First-principles data

| formula | symmetry | case | method | remark | result | lab value |
|---|---|---|---|---|---|---|
| GaAl2N3 | Cm | Cm order with 50% unlike pairs | MACE-MPA-0 (machine-learned potential) | - | volume 11 Å³ per atom | - |
| Sr₃Fe₂O₆ | #139 | - | LDA | - | lattice constant a 3.742 Å; lattice constant c 19.75 Å; density 5.653 g/cm³; mean distance to the nearest neighbour 2.052 Å | - |
| Ba5Si3 | I4/mcm | - | MACE-MPA-0 (machine-learned potential) | - | volume 37 Å³ per atom | Ba5Si3 (P4/ncc): volume 36.77 Å³/atom (diffraction) |
| ordered W₀.₅Mo₀.₅Te₂ | #187 | [11̄00] axis strained uniaxially by +0.8% | vdW-DF-cx | - | theoretical band gap 0.7 eV | - |
| MgNi₂O₄ | #141 | - | PBE+U | - | lattice constant a 5.667 Å; lattice constant c 8.944 Å | - |
| Ag₂PbTiO₄ | #164 | at 4 gigapascals | LDA | - | theoretical band gap 0.0 eV | - |
| CuPt-ordered In₀.₅Al₀.₅P | #160 | -1.2% isotropic strain within the (0001) plane | PBEsol | - | hole mass (harmonic mean over directions) 0.255 m_e; energy relative to the unstrained cell 3.351 meV/atom; mean in-plane stress, positive in tension -1.972 GPa | - |
| FeCo₂Pt | #25 | under uniaxial strain of +2.4% in the [010] direction, other dimensions fixed | PBEsol | - | mean distance to the nearest neighbour 2.516 Å; shortest distance from Fe to its first shell of neighbours 2.484 Å; longest distance from Fe to its first shell of neighbours 2.633 Å | - |
| ZrSn₂S₆ | #12 | -0.75% isotropic strain within the (001) plane | GLLB-SC | - | mean electron effective mass 0.80 electron masses | - |
| WS₃ | #113 | at 2 gigapascals | PBE+D3(BJ) | - | change in volume -12.66 % | - |
| Pb₃ZrTi₂O₉ | #25 | +1% isotropic strain within the (001) plane | PBEsol | - | longest distance from Ti to its first shell of neighbours 2.028 Å; strain normal to the (001) plane -1.724 % | - |
| Y2Fe2AlSb | Amm2 | - | SevenNet-l3i5 (machine-learned potential) | - | volume 20 Å³ per atom | - |
| In2AlGaO6 | R3 | +2% biaxial strain in the (0001) plane | PBEsol | - | strain normal to the (0001) plane -1.566 % | - |
| TaNbWC₃ | #189 | - | RPBE | doubtful: it includes the strain energy of another functional's geometry | formation energy -0.1 eV per atom | - |
| calcite-type TiBO3 | R-3c | - | PW91 | - | net magnetic moment 0.2 μB per atom | - |
| ScGe₂SbTe₅ | #156 | -2% isotropic strain within the (0001) plane | rev-vdW-DF2 | - | lattice constant a 4.131 Å; lattice constant c 17.32 Å; density 6.162 g/cm³; mean distance to the nearest neighbour 2.909 Å; shortest distance from Sb to its first shell of neighbours 2.955 Å; longest distance from Sb to its first shell of neighbours 3.264 Å | - |